PBEsol gives CoIrAl (space group F-43m) a near-Fermi-level density of states (DOS, window half-width ≈ 0.2 eV) of 0.718 states/eV per atom, a ⟨vF⟩ of 3.417 10⁵ m/s, a degree of spin polarisation around EF of -63.98 % and a largest on-site spin moment of 1.763 Bohr magnetons.
PBEsol predicts that Fe2AlB2 (space group Cmmm) (+2.4% (001) biaxial strain) has a computed bandgap of 0.00 eV. In experiments on unstrained Fe2AlB2 (Cmmm), the band gap is 0 eV (metallic, no gap).
PBEsol gives Hf2Fe3Ni4 (space group C2/m) a crystallographic density Dx of 11.34 g/cm^3, a mean nearest-neighbour (NN) spacing of 2.422 Å, a cell length a of 4.586 Å, a b-axis length of 8.046 Å, a c lattice constant of 6.260 Å and a ∠(a, c) of the conventional cell of 105.8 degrees.
SevenNet-l3i5 (machine-learned potential) predicts that Cu4Cd2SnSiS2Se6 (space group Cm) (+1% uniaxial strain along [001]) has an average volume per atom of 23.4 Å³/atom.
MACE-MPA-0 (machine-learned potential) predicts that ZnAg3 (space group Pm-3m) has an average volume per atom of 17.1 Å³/atom.
PBEsol gives alpha-beryllium oxide a direction-averaged hole mass mh (harmonic mean) of 1.026 m₀.
PBEsol gives Cs2TlCrF6 (space group Fm-3m) a bulk elastic modulus of 41 GPa.
PBEsol gives ordered GaP0.5Sb0.5 (space group Pmc2_1) an average volume per atom of 24.0 Å³/atom.
SCAN+rVV10 gives Nb8Rh (space group Fmmm) an average volume per atom of 17.2 Å³/atom.
OFR2 predicts that PbSnO3 (lead metastannate) (space group Pnma) (at p = 6 GPa) (remark: doubtful: it includes the strain energy of another functional's geometry) has an enthalpy with the Fd-3m phase taken as zero of -158.1 meV atom⁻¹.
rev-vdW-DF2 gives ZnSnSSe (space group P6_3mc) (+1% biaxial strain in (0001), no Poisson relaxation) a direction-averaged hole mass mh (harmonic mean) of 0.598 m₀, an energy relative to the unstrained structure of 1.291 meV atom⁻¹ and a half-trace of the in-plane stress tensor (compression negative) of 0.884 GPa.
PBEsol predicts that ScWN3 (space group R3c) has an average volume per atom of 11.4 Å³/atom.
PBEsol predicts that wolframite-type magnesium molybdate (space group P2/c) (remark: doubtful) has a direction-averaged hole mass mh (harmonic mean) of 2.957 m₀.
r²SCAN gives MgSc5Mn3Ni3 (space group Imm2) an E_f of -0.18 eV/atom.
PET-OMat-S (machine-learned potential) predicts that Sb2InSe4Cl (space group C2/m) (remark: doubtful: it relaxed to a cell whose proportions differ from the given one's by over 8%) has an E_f of -0.46 eV/atom.
r2SCAN0 gives Li2AgTaSe2S2 (space group Fmm2) a computed bandgap of 3.20 eV.
PBEsol predicts that Pb3GeO (space group Pm-3m) (with the lattice vectors of Pb3SiO) has a near-Fermi-level density of states (DOS, window half-width ≈ 0.2 eV) of 0.213 states/eV per atom.
SevenNet-l3i5 (machine-learned potential) gives PtMg7 (space group Fm-3m) a bulk elastic modulus of 58 GPa.
HSE06 predicts that ZnS (zinc sulphide) (space group I4/m) has a crystallographic density Dx of 3.406 g/cm^3, a mean nearest-neighbour (NN) spacing of 2.300 Å, a cell length a of 9.919 Å, a c lattice constant of 3.863 Å and a mean distance between the sulfur site and the 4 closest atoms of 2.361 Å. Measurements on ZnS (α (hexagonal), P63mc) find a density of 4.09 g/cm³ (theoretical density).
r²SCAN predicts that Be8CoIrAl2 (space group P-4m2) (remark: doubtful) has a me* of 0.37 m₀.
PET-MAD-S 1.6 (machine-learned potential) predicts that ordered Mo3Sn0.5Ge0.5 (space group P4/mmm) has a single-crystal elastic constant C44 of 79.83 GPa, a ν_VRH of 0.353, an aggregate compressional wave velocity VP of 5.319 km s⁻¹, a speed of sound (shear waves, polycrystal) of 2.536 km s⁻¹ and an elastic-constant Debye temperature TD of 337.6 K.
HSE06 predicts that CuNiSn (space group P-62m) has a near-Fermi-level density of states (DOS, window half-width ≈ 0.2 eV) of 0.355 states/eV per atom.
SevenNet-0 (machine-learned potential) gives SrAuSn2 (space group Cmcm) (-1% strain applied along the [100] axis) an average volume per atom of 28.6 Å³/atom.
PBEsol predicts that CaSnS3 (space group Cmcm) has an E_f of -1.10 eV/atom.
HSE06 predicts that Ge6Se5Te (space group C2/m) (+1% uniaxial strain along [010]) has a computed bandgap of 0.29 eV.
G0W0+BSE predicts that HP1-SiS2 (space group P21/c) (+3.6% shear strain between [010] and [100]) has an EB of the lowest-lying direct exciton of 0.689 eV and a n(589 nm) with excitonic effects of 2.207.
HSE06 gives Ta5Pb (space group Cmmm) (remark: without LO-TO splitting) a highest optical phonon frequency at Γ of 191 cm^-1.
BEEF-vdW gives ScHf2NbC4 (space group P2/m) an average volume per atom of 12.2 Å³/atom.
r2SCAN+rVV10 gives Si2H2Cl4 (space group P21/c) (remark: doubtful) a direction-averaged hole mass mh (harmonic mean) of 6.070 m₀.
PBEsol+D3 gives Rb2CaF2I2 (space group I4/mmm) a bulk elastic modulus of 25 GPa.
PBEsol predicts that Y2Si2O7 (space group P21/m) (-0.5% biaxial strain in the (010) plane) has an energy relative to the unstrained structure of 0.432 meV atom⁻¹ and a half-trace of the in-plane stress tensor (compression negative) of -0.858 GPa.
PET-MAD-S 1.6 (machine-learned potential) gives La2YO2 (space group I4/mmm) an average volume per atom of 28.2 Å³/atom.